Computed values

Formula  Symmetry  Case  Method  Remark  Mean atomic volume [Å³/atom]  observed
Hf₂ZrSnO₈  P1  +2.4% uniaxial strain parallel to [001]  DFT-r2SCAN  -  11.8  -
Sn₃Ge₂Pb₉  R3m  -  DFT-PBE  -  39.3  -
Li7Sn2  Cmmm  -  r2SCAN+SOC  -  17.7  volume 17.84 Å³/atom (diffraction)
NiAl  Pnma  -  PET-MAD-S 1.6 (machine-learned potential)  -  11.9  NiAl (Pm-3m): volume 11.96 Å³/atom (diffraction)
Pb₂BiVO₆  P4/mmm  -  SevenNet-0 (machine-learned potential)  not the ground state  14.6  Pb2BiVO6 (Pc): volume 16.36 Å³/atom (diffraction)
CeRu4P12  Im-3  at 6 GPa  DFT-r2SCAN  -  14.9  -
ScGaAl₂N₄  Pm  -  DFT-r2SCAN  -  11.6  -
Cd3Se2Te  Cmc21  -2% biaxial strain in the (010) plane  SevenNet-l3i5+D3(BJ) (machine-learned potential)  -  30.0  -
LiNbO3-type MgSiO₃  -  -1.2% biaxial strain parallel to (0001)  rigid-ion Morse (force field)  -  8.8  unstrained MgSiO3 (Pbca): volume 10.40 Å³/atom (diffraction)
Cd3HgSe4  Pm  -  Stillinger-Weber (force field)  -  27.8  -
rocksalt SiC  -  -  PET-OMAD-S (machine-learned potential)  -  8.2  SiC (R3m): volume 10.33 Å³/atom (diffraction)
La₂PbS₄  I4̄2d  -1.5% uniaxial strain parallel to [110]  DFT-PBE  -  24.4  -